Simulation summary

* CuRu7 (space group Fm-3m): DFT (PBEsol) volume per atom 13.2 Å³ per atom
* Cd3SSe2 (space group P3m1), +3.6% uniaxial strain along [0001]: DFT (PBEsol) volume per atom 27.2 Å³ per atom
* GaAlCu2Y (space group I4mm), at 20 GPa: DFT (r2SCAN) volume per atom 14.8 Å³ per atom
* Ba2FePbO6 (space group Fm-3m), at 6 GPa: TM (remark: not the ground state) volume per atom 13.4 Å³ per atom
* Pd4Ni2Ge3 (space group Amm2), -1% biaxial strain in the (001) plane: DFT (r2SCAN) volume per atom 14.0 Å³ per atom
* RhMnHfGe (space group F-43m): BLYP volume per atom 15.5 Å³ per atom
* Sn3Ba8GeP8 (space group P1): PET-OMat-S (machine-learned potential) volume per atom 32.2 Å³ per atom
* brookite TiO2 (space group Pbca): SevenNet-l3i5+D3(BJ) (machine-learned potential) volume per atom 10.8 Å³ per atom [measured: volume = 10.72 Å³/atom (diffraction)]
* ZnNa4As2 (space group R-3m): hybrid DFT (HSE06) volume per atom 27.1 Å³ per atom
* Rb3NbO4 (space group I-42m), +1.5% biaxial strain in the (100) plane: SevenNet-l3i5+D3(BJ) (machine-learned potential) volume per atom 24.5 Å³ per atom
* ordered W0.625Mo0.375 (space group P4/mmm): hybrid DFT (HSE06) volume per atom 15.7 Å³ per atom
* CuAl2-type Cr2B, -2% biaxial strain in the (001) plane: DFT (PBEsol) volume per atom 8.9 Å³ per atom [measured: unstrained Cr2B (I4/mcm): volume = 9.67 Å³/atom (diffraction)]
* SrAuS2 (space group C2/m): DFT (PBEsol) volume per atom 24.0 Å³ per atom
* IrSr2O4 (space group I4/mmm): BEEF-vdW volume per atom 14.5 Å³ per atom [measured: IrSr2O4 (I41/acd): volume = 13.89 Å³/atom (diffraction)]
* Ag2SiTe3 (space group Imm2), -0.75% uniaxial strain along [100]: SCAN+rVV10 volume per atom 29.4 Å³ per atom
* BaSr3Mg4Bi4S2 (space group Amm2): DFT (PBEsol) volume per atom 29.3 Å³ per atom
* RhTi8 (space group I4/mmm): hybrid DFT (HSE06) volume per atom 16.4 Å³ per atom
* AlNi12P3 (space group P4/mmm): PET-MAD-S 1.6 (machine-learned potential) volume per atom 10.4 Å³ per atom
* HfCs2ClBr5 (space group I4mm): PET-MAD-S 1.6 (machine-learned potential) volume per atom 35.5 Å³ per atom
* 1T-NbS2 (space group P-3m1), at 1.5 GPa: rVV10 volume per atom 19.3 Å³ per atom
* C8H8O2Te2 (space group P-1), +0.5% biaxial strain in the (001) plane: r2SCAN+D3(BJ)-ATM volume per atom 11.8 Å³ per atom
* Mn2SrTe3 (space group P-3m1): PET-OMat-S (machine-learned potential) (remark: not the ground state) volume per atom 28.7 Å³ per atom
* Co7Fe (space group P-6m2): SevenNet-l3i5 (machine-learned potential) volume per atom 10.8 Å³ per atom
* Al3In4Sb2As5 (space group R3m), -2.4% biaxial strain in the (10-10) plane: DFT (r2SCAN) volume per atom 27.0 Å³ per atom